Simulation summary

Formula & Space group & System & Theory & Theoretical smallest direct gap [eV] & observed \\
\hline
zinc blende ZnSe & - & +2% [111] uniaxial strain & PBEsol & 1.141 & unstrained ZnSe (F-43m): band gap 2.7 eV (bulk) \\
ordered Ga0.5In0.5N & I-42d, No. 122 & - & rev-vdW-DF2 & 0.231 & Ga0.5In0.5N (alloy, wurtzite, P63mc): band gap 1.75 eV (film, 295 K, optical absorption) \\
calcite lutetium orthoborate & - & - & PBE0@PBE & 8.296 & - \\
Cu2O & Pn-3m & at 10 GPa & r2SCAN & 0.935 & Cu2O (cuprite, Pn-3m) at ambient pressure: band gap 2.1 eV \\
ordered Mg0.5Zn0.5Te & P-4m2, No. 115 & - & LAK & 2.179 & - \\
ordered Sn0.5Ge0.5O2 & Cmmm, No. 65 & - & vdW-DF-C09 & 0.267 & - \\
alpha-hexaboron monoxide & - & - & HSE06@PBE & 2.834 & - \\
α-potassium hydrogen fluoride & - & at 4 gigapascals & HSE06@PBE & 9.897 & - \\